trigonal Al3NP2 (P3m1) (at the lattice parameters of Ga3NP2) was studied in PBEsol, where its bulk modulus B_0 equals 97 GPa.
trigonal In6NAs5 (P3m1) was studied in MACE-MPA-0 (machine-learned potential), where its bulk modulus B_0 equals 58 GPa.
Within PBE, niobium is found to have a bulk modulus B_0 of 176 GPa. As measured, it has a bulk modulus of 169 GPa (bcc).
Within LDA, tetragonal Ga4P3As (I-42m) is found to have a bulk modulus B_0 of 86 GPa.
GePb5C2 (R3m) was studied in PET-MAD-S 1.6 (machine-learned potential), where its bulk modulus B_0 equals 39 GPa.
tetragonal Al3As2Sb (I-4m2) was studied in LDA, where its bulk modulus B_0 equals 67 GPa.
Within PET-OMat-S (machine-learned potential), orthorhombic Hf3Ti2N5 (Immm) is found to have a bulk modulus B_0 of 253 GPa.
cubic NaHg3 (Pm-3m) was studied in AM05 (remark: doubtful: the pseudopotential, basis or grid may have caused an error), where its bulk modulus B_0 equals 73 GPa.
Within PBEsol, tetragonal KMgYN2 (P-4m2) is found to have a bulk modulus B_0 of 41 GPa.
monoclinic HfMo3N4 (P2/m) was studied in MACE-MPA-0 (machine-learned potential), where its bulk modulus B_0 equals 346 GPa.
tetragonal SrMgS2 (P4/mmm) was studied in AM05, where its bulk modulus B_0 equals 59 GPa.
trigonal CdZnSSe (P3m1) was studied in MACE-MPA-0 (machine-learned potential), where its bulk modulus B_0 equals 53 GPa.
orthorhombic SnHfO4 (Cmmm) was studied in CHGNet 0.3.0 (machine-learned potential), where its bulk modulus B_0 equals 172 GPa.
Within PBE, tetragonal Li6SnWS8 (P-42m) is found to have a bulk modulus B_0 of 9 GPa.
Within MACE-MPA-0 (machine-learned potential), trigonal Cd3BeS2Se2 (P3m1) is found to have a bulk modulus B_0 of 54 GPa.
tetragonal In2AlAs3 (I-4m2) was studied in PET-MAD-S 1.6 (machine-learned potential), where its bulk modulus B_0 equals 61 GPa.
YInGa2O6 (P-3m1) was studied in PBEsol, where its bulk modulus B_0 equals 180 GPa.
Within PBE, orthorhombic LiCuO (Cmme) is found to have a bulk modulus B_0 of 65 GPa.
Within LDA, hexagonal indium monosulfide (P63/mmc) (at the lattice parameters of InSe) is found to have a bulk modulus B_0 of 10 GPa.
Within PBE+D3(BJ), gold is found to have a bulk modulus B_0 of 161 GPa. In the lab, it shows a bulk modulus of 167 GPa.
Within SevenNet-l3i5 (machine-learned potential), monoclinic ScCu2InO4 (C2/m) is found to have a bulk modulus B_0 of 124 GPa.
Within TPSS, copper is found to have a bulk modulus B_0 of 168 GPa. In the lab, Cu (Fm-3m) shows a bulk modulus of 137.8 GPa.
Within PBE, trigonal GaAl2AsSb2 (P3m1) is found to have a bulk modulus B_0 of 53 GPa.
monoclinic Sn2Zn3SeTe4 (Cm) was studied in PET-MAD-S 1.6 (machine-learned potential), where its bulk modulus B_0 equals 18 GPa.
Within PBE, wurtzite magnesium selenide is found to have a bulk modulus B_0 of 45 GPa. In experiments on MgSe (Fm-3m), the bulk modulus is 62.8 GPa (powder, energy-dispersive X-ray diffraction under pressure).
Within GFN1-xTB (tight binding), Ge7C5 (R3) is found to have a bulk modulus B_0 of 121 GPa.
Within MACE-MPA-0 (machine-learned potential), orthorhombic MnFeNi2 (Pmm2) is found to have a bulk modulus B_0 of 150 GPa.
YAlGa (Cmcm) was studied in SevenNet-l3i5 (machine-learned potential), where its bulk modulus B_0 equals 70 GPa.
Within PBEsol, tetragonal LiMgF2 (P4/mmm) (under 10 GPa) is found to have a bulk modulus B_0 of 88 GPa.
Within GFN1-xTB (tight binding), rhombohedral Ge3C (R3m) is found to have a bulk modulus B_0 of 93 GPa.
Within PBEsol, hexagonal LiCaP (P-62m) is found to have a bulk modulus B_0 of 53 GPa.
tetragonal Pb4Al2TaNbO12 (I4/mmm) was studied in r²SCAN+rVV10, where its bulk modulus B_0 equals 197 GPa.